Simulation summary

With r2SCAN+U, we obtain for ilmenite-type CuVO3 (R-3) an atomic volume of 9.9 Å3/atom.
Calculations on strontium dialuminate (SrAl4O7) (C2/c) (carriers: electrons) with HSE06 with spin-orbit coupling where it matters, at 300 K yield a conduction-band DOS effective mass from HSE06 of 0.43 m_e.
Calculations on HfCd (P4/mmm) with DFT (r2SCAN) yield a modulus of rigidity of 39 GPa and a modulus of elasticity of 101 GPa.
With r2SCAN+rVV10, we obtain for Ba2Sr2In2N (I41/amd) a calculated density of 5.22 g/cm^3, a formation energy with respect to competing phases of 28 meV atom⁻¹, an E_coh of 3.25 eV/atom and a density of states at the Fermi level of 0.62 per eV per atom.
With DFT (r2SCAN), we obtain for CaPd2O5 (P-1) a calculated density of 5.36 g/cm^3, a formation energy with respect to competing phases of 32 meV atom⁻¹ and an E_coh of 4.28 eV/atom.
Calculations on Zn16Sn16BiAs8P23 (P2) with r2SCANh yield a calculated band-gap energy (incl. SOC) of 1.24 eV, a calculated density of 4.94 g/cm^3 and a formation energy with respect to competing phases of 14 meV atom⁻¹.
Calculations on Pb15NiS32 (I4) with HSEsol yield a calculated electronic band gap of 0.71 eV.
Calculations on Sr7Co16PdO32 (Pm) with r2SCAN+U yield a B0 of 162 GPa.
Calculations on Ta3Co16 (P63/m) with DFT (r2SCAN) yield a maximum local moment m_max of 1.96 μ_B, a magnetization of 0.89 T and a magnitude of the spin polarization at the Fermi level of 41 %.
Calculations on NdFeB4 (Pbam) with DFT (r2SCAN) (remark: 4f moments left out) yield a maximum local moment m_max of 1.95 μ_B, a magnetization of 0.32 T, a magnitude of the spin polarization at the Fermi level of 4 % and an energy advantage of parallel spin alignment over the best alternative arrangement of 6 meV per magnetic atom.
Calculations on LaBiGa2O6 (Cmc21) with DFT (r2SCAN) yield an electron effective mass for density of states calculations of 0.61 m_e, a hole density-of-states effective mass of 6.58 m_e, a minimum energy separation to the next conduction band for states near the CBM of 0.58 eV, a minimum directional electron effective mass of 0.50 m_e, an effective electron mass mn* in the direction of largest mass of 0.79 m_e and an energy of the lowest opposite-spin conduction state above the conduction band minimum of 0.00 eV.
Calculations on the DyCo2B2(103) surface (I4/mmm) (without spin polarization) with DFT (r2SCAN) yield a vacuum work function of 3.94 eV.
With r2SCAN+rVV10, we obtain for Hg2Cd2TeSe3 (C2) a B0 of 50 GPa.
With the study of a defect in HSE06 (with r2SCAN's lattice and size correction), we obtain for interstitial H in chalcopyrite ZnSiAs2 (I-42d) a HSE06 donor ionization energy of 0.88 eV, a defect acceptor charge transition level (CTL) relative to EV from the HSE06 hybrid functional of 0.91 eV, a HSE06 depth of the defect's deepest level from the nearer band edge of 0.88 eV and a formation energy of interstitial H⁺ at the valence band maximum (HSE06, relative to H2 gas) of 1.11 eV.
Calculations on MgAlSbTe (Pmn21) with r2SCAN+rVV10, at 300 K yield an electron effective mass for density of states calculations of 0.63 m_e and a hole density-of-states effective mass of 1.32 m_e.
Calculations on Sn9Bi6OSe2 (Cm) with DFT (r2SCAN) yield an E_f of -0.11 eV/atom.
Calculations on Zr3NbCu8Si8 (P4/mmm) with DFT (r2SCAN) yield an atomic volume of 14.1 Å3/atom.
With r2SCAN+rVV10, we obtain for the AcMg3Sb3(10-11) surface (R-3) a surface energy of 0.65 J/m2.
Calculations on CsLaTh2O6 (C2/m) with hybrid DFT (HSE06) yield an E_f of -3.43 eV/atom.
With DFT (r2SCAN), we obtain for the InSbSe(0001) surface (P3m1) a surface energy of 0.04 J/m2.
Calculations on CdZnSeS (Pca21) with DFT (r2SCAN) yield a modulus of rigidity of 23 GPa and a modulus of elasticity of 60 GPa.
Calculations on CuTe (R3m) (no spin) with DFT (r2SCAN) yield an E_f of -0.06 eV/atom. Measurements on CuTe (Pmmn) find a formation enthalpy of -6 kcal/mol, or -0.13 eV/atom (298 K).
With DFT (r2SCAN), we obtain for Fe3Co2As4 (P42/m) an E_f of -0.08 eV/atom.
With r2SCAN+U, we obtain for BaCoO2 (P3121) an atomic volume of 16.8 Å3/atom. As measured, it has a volume of 16.62 Å³/atom (diffraction).